DFT results

CaTiAs2O8 [C2/m] / DFT (r2SCAN) / atomic volume 13.1 Å³/atom
orthorhombic BeHg$_{3}$SeTe$_{3}$ [Amm2, No. 38] / MS2 / atomic volume 29.7 Å³/atom
tetragonal Ir$_{2}$CuAl [P4/mmm, No. 123] / DFT (r2SCAN) / atomic volume 13.2 Å³/atom
trigonal In$_{2}$AlN$_{2}$As [P3m1, No. 156], (0001) biaxial strain, ε = +2% / PET-OMat-S (machine-learned potential) / atomic volume 18.4 Å³/atom
RbAu2PSe4 [I222], +0.75% biaxial strain in the (001) plane / DFT (PBEsol) / atomic volume 28.2 Å³/atom
orthorhombic NiCo$_{2}$Sn$_{2}$ [Pmma, No. 51] / DFT (PBEsol) / atomic volume 14.6 Å³/atom
L12 FePd3 [Pm-3m], -2.4% uniaxial strain along [110] / HISS (remark: doubtful: the cells may be in different spin or electronic states, so their differences needn't come from the stated change) / atomic volume 14.7 Å³/atom
Ca2LaPt2PdGa3 [Amm2], at 9 GPa / r²SCAN+SOC / atomic volume 18.7 Å³/atom
monoclinic ordered In$_{0.375}$Ga$_{0.125}$Al$_{0.5}$Sb$_{0.125}$As$_{0.875}$ [Pm, No. 6], (100) biaxial strain, ε = +1.2% / PET-OMat-S (machine-learned potential) / atomic volume 26.9 Å³/atom
cubic TaCo [Pm$\bar{3}$m, No. 221] / DFT (PBEsol) (remark: not the ground state) / atomic volume 14.0 Å³/atom
Rb2ScRuO6 [Fm-3m] / DFT (PBEsol) / atomic volume 12.9 Å³/atom
NbRuCo [P63/mmc] / DFT (r2SCAN) / atomic volume 13.6 Å³/atom
tetragonal MgZn$_{2}$O$_{3}$ [I$\bar{4}$m2, No. 119] / rigid-ion Morse (force field) / atomic volume 11.8 Å³/atom
CsCl-type CdLa [Pm-3m] / DFT (PBEsol) / atomic volume 28.8 Å³/atom [experimental value: volume 29.66 Å³/atom (diffraction)]
tetragonal Pd$_{9}$AgBi$_{2}$ [P4/mmm, No. 123], at 2 GPa / DFT (r2SCAN) / atomic volume 16.4 Å³/atom
NaCl-type gallium(II) telluride, [110] axis strained uniaxially by +0.5% / LAK / atomic volume 26.9 Å³/atom [experimental value: unstrained GaTe (C2/m): volume 29.94 Å³/atom (diffraction)]
Nb3Co2Cu [P4/mmm] / hybrid DFT (HSE06) / atomic volume 14.1 Å³/atom
hexagonal Hf$_{2}$NbB$_{6}$ [P6/mmm, No. 191] / hybrid DFT (HSE06) / atomic volume 9.5 Å³/atom
6H-zinc sulphide [P6$_{3}$mc, No. 186], [11$\bar{2}$0] axis strained uniaxially by +1.5% / hybrid DFT (HSE06) / atomic volume 20.0 Å³/atom [experimental value: unstrained ZnS (10-layer polytype, P63mc): volume 19.76 Å³/atom (diffraction)]
orthorhombic Cu$_{3}$AsTe$_{4}$ [Pmn2$_{1}$, No. 31], (001) biaxial strain, ε = +1.5% / DFT (r2SCAN) / atomic volume 27.0 Å³/atom
trigonal nickel disulfide [P$\bar{3}$m1, No. 164] / vdW-DF3-opt1 / atomic volume 14.8 Å³/atom [experimental value: NiS2 (Pa-3): volume 15.32 Å³/atom (295 K, diffraction)]
trigonal InAl$_{5}$P$_{2}$As$_{4}$ [P3m1, No. 156], (0001) biaxial strain, ε = -0.5% / DFT (r2SCAN) / atomic volume 22.7 Å³/atom
rhombohedral Fe$_{5}$Co$_{2}$Pt [R3m, No. 160] / EAM (force field) / atomic volume 11.5 Å³/atom
Mo5Ga2C3 [R-3m] / DFT (r2SCAN) / atomic volume 12.7 Å³/atom
rhombohedral AgCu$_{2}$Al$_{4}$ [R$\bar{3}$m, No. 166], at 6 GPa / EAM (force field) / atomic volume 14.6 Å³/atom
hexagonal Hf$_{6}$CoSe$_{2}$ [P$\bar{6}$2m, No. 189] / DFT (PBEsol) / atomic volume 18.2 Å³/atom
rhombohedral ordered In$_{0.8}$Ga$_{0.2}$P [R$\bar{3}$m, No. 166] / MACE-MPA-0 (machine-learned potential) / atomic volume 20.2 Å³/atom
tetragonal ordered Ca$_{3}$Sn$_{0.5}$Si$_{0.5}$O [P4/mmm, No. 123] / DFT (r2SCAN) / atomic volume 21.7 Å³/atom
cubic Co$_{7}$Si [Fm$\bar{3}$m, No. 225] / DFT (PBEsol) / atomic volume 10.4 Å³/atom
monoclinic ZrTeSe$_{4}$ [C2/m, No. 12], (100) biaxial strain, ε = -1.5% / PET-OMat-S+D3(BJ) (machine-learned potential) / atomic volume 25.4 Å³/atom
tetragonal V$_{5}$WRu$_{4}$ [P4/mmm, No. 123] / DFT (PBEsol) / atomic volume 13.3 Å³/atom
monoclinic La$_{2}$NiGaO$_{6}$ [C2/m, No. 12], ferromagnetic / DFT (PBEsol) / atomic volume 11.4 Å³/atom